Simulation summary

Within DFT-LDA, A7 Sb is found to have a N(E) within ~0.4 eV of E_F of 0.162 states/eV per atom.
Within HSE06@PBE, Al2PSb (P3m1, trigonal) is found to have a computed lowest direct band-gap energy E_dir of 0.927 eV.
Within GW (G0W0@PBE), zinc-blende AlP (F-43m) is found to have a computed lowest direct band-gap energy E_dir of 3.949 eV. As measured, it has a smallest direct gap of 3.6 eV (cubic, 4.2 K, at Γ point).
the hafnium nickel silicide Hf3Ni2Si3 (Cmcm, orthorhombic) (+1% biaxial strain parallel to (001)) was studied in PBE+SOC, where its N(E) within ~0.4 eV of E_F equals 0.474 states/eV per atom.
Within MACE-MPA-0 (machine-learned potential), intermetallic RuIr2Co (C2/m, monoclinic) (-0.8% biaxial strain parallel to (001)) is found to have an average volume per atom of 13.5 Å³ per atom.
Within DFT (PBEsol), a two-dimensional structure of lead telluride PbTe is found to have a CBM effective mass of 0.12 mₑ.
Al2PAs (R3m, rhombohedral) (+2.4% biaxial strain parallel to (0001)) was studied in r2SCAN meta-GGA, where its average volume per atom equals 22.5 Å³ per atom.
trirutile MgSb2O6 (under biaxial strain of +3% in the (001) plane, other dimensions fixed) was studied in PW91, where its computed electronic band gap equals 0.68 eV. In experiments on unstrained MgSb2O6 (P42/mnm), the optical gap is 4.3 eV (powder, optical).
La2GeBr2 (R-3m, rhombohedral) was studied in r2SCAN+D3(BJ), where its B_0 equals 25 GPa.
A two-dimensional structure of GeSnSe4 was studied in DFT (PBEsol), where its average nearest-neighbour interatomic distance equals 2.593 Å, its vertical distance between the top and bottom atoms equals 3.126 Å, its a-axis length equals 3.691 Å, its b equals 6.402 Å and its mean distance d_avg of the 6 nearest atoms from the Ge site equals 2.581 Å.
WReS4 (Cm) (+3% biaxial strain in the (100) plane, other dimensions held) was studied in r2SCAN+D3(BJ), where its computed electronic band gap equals 0.00 eV.
Within r2SCAN meta-GGA, the lanthanum tungsten oxide La2WO6 (I-42m, tetragonal) (remark: doubtful: it includes the strain energy of another functional's geometry) is found to have a formation energy per atom of -3.20 eV per atom. In the lab, La2WO6 (phase not stated) shows a formation enthalpy of -2807 kJ/mol.
Within DFT (PBEsol), InCu7O4 (C2/m) (-3% biaxial strain in the (100) plane, other dimensions held) is found to have an average nearest-neighbour interatomic distance of 1.847 Å, a shortest O–X distance (X in the first shell) of 1.799 Å and a first-shell O bond distance (max.) of 1.819 Å.
the cesium potassium selenide CsKSe (F-43m, cubic) was studied in DFT-LDA, where its average volume per atom equals 40.5 Å³ per atom.
ReNiSb (F-43m) was studied in MACE-MPA-0 (machine-learned potential) (remark: without LO-TO splitting), where its highest phonon wavenumber at q = 0 (without LO–TO splitting) equals 207 cm^-1.
Within DFT (PBE), the scandium aluminum nitride Sc5AlN6 (P31m, trigonal) (keeping the Ga5AlN6 lattice) is found to have an average nearest-neighbour interatomic distance of 1.909 Å and a mean distance d_avg of the 4 nearest atoms from the Sc site of 1.990 Å.
the yttrium indium gallium sulfide Y2InGaS6 (P-6m2, hexagonal) was studied in r2SCAN meta-GGA, where its hole effective mass (harmonic mean over directions) equals 0.734 mₑ.
Within PBE0@PBE, the gallium aluminum nitride GaAlN2 (R3m, rhombohedral) is found to have a computed electronic band gap of 4.67 eV.
Ce2GaSb4As (I4mm, tetragonal) (-1.2% biaxial strain parallel to (001)) was studied in r2SCAN meta-GGA, where its a-axis length equals 4.377 Å, its lattice parameter c equals 20.50 Å, its crystallographic density D_x equals 7.712 g cm⁻³, its average nearest-neighbour interatomic distance equals 3.098 Å, its shortest As–X distance (X in the first shell) equals 3.096 Å and its first-shell As bond distance (max.) equals 3.503 Å.
Within DFT (PBEsol), the strontium calcium lead sulfide SrCaPb2S6 (I-42m, tetragonal) (remark: doubtful) is found to have a N(E) within ~0.2 eV of E_F of 0.077 states/eV per atom.
Within MACE-MPA-0 (machine-learned potential), MnFeRh2 (P4/mmm) is found to have a Hill-averaged shear modulus G_H of 64.76 GPa, a Young's modulus (Voigt–Reuss–Hill average) of 174.5 GPa, a frequency of the highest optical mode at Γ in the computed cell of 243.6 cm^-1, a Hill-averaged Poisson ratio of 0.347, a longitudinal sound velocity v_l (polycrystalline) of 5.416 km/s and a S-wave velocity of the polycrystalline material of 2.621 km/s.
Within PBE+D3(BJ), 2H-SiC (P63mc, hexagonal) (initially wurtzite) is found to have a computed lowest direct band-gap energy E_dir of 3.993 eV. In experiments on SiC (cubic, F-43m), the smallest direct gap is 6.0 eV (300 K).
Within DFT-LDA, In2Ga2N3As (Cm, monoclinic) is found to have an average volume per atom of 15.6 Å³ per atom.
Within PET-OMAD-S+D3(BJ) (machine-learned potential), BaSrZrTiO6 (Pmm2, orthorhombic) (-1.6% axial strain in the [001] direction) is found to have an average volume per atom of 12.9 Å³ per atom.
InBN2 (P3m1, trigonal) was studied in DFT (PBE), where its CBM effective mass equals 0.18 mₑ.
Within SevenNet-l3i5 (machine-learned potential), GeZr3O8 (I4/mmm, tetragonal) is found to have a formation energy per atom of -2.68 eV per atom.
Within PBEsol+D3, GaAl2N3 (P3m1) (remark: doubtful) is found to have a hole effective mass (harmonic mean over directions) of 0.556 mₑ.
cubic VC was studied in PET-OMat-S (machine-learned potential), where its average volume per atom equals 9.0 Å³ per atom. In the lab, it shows a volume of 9.14 Å³/atom (diffraction).
Within DFT (PBE), GeCSi6 (R3, rhombohedral) (-2% biaxial strain parallel to (0001)) is found to have an average volume per atom of 15.8 Å³ per atom.
Within HSE06@PBE, CuAu-type InGaP2 (-1.5% biaxial strain parallel to (001)) is found to have a computed electronic band gap of 1.56 eV. Experiment gives InGaP2 (phase not stated) a band gap of 1.83 eV (p-type).
Within r2SCAN meta-GGA, the cesium cobalt selenide Cs2CoSe2 (Ibam, orthorhombic) (+1.6% biaxial strain parallel to (100)) (remark: not the ground state) is found to have a net magnetization of 0.60 μ_B/atom.
Within r2SCAN meta-GGA, Ti2SiGe3 (C2) (+1% uniaxial strain along [001], other dimensions held) is found to have a N(E) within ~0.2 eV of E_F of 0.343 states/eV per atom, an E(ε) − E(0) of 1.333 meV per atom and an axial stress under uniaxial loading (tensile positive) of 3.009 GPa.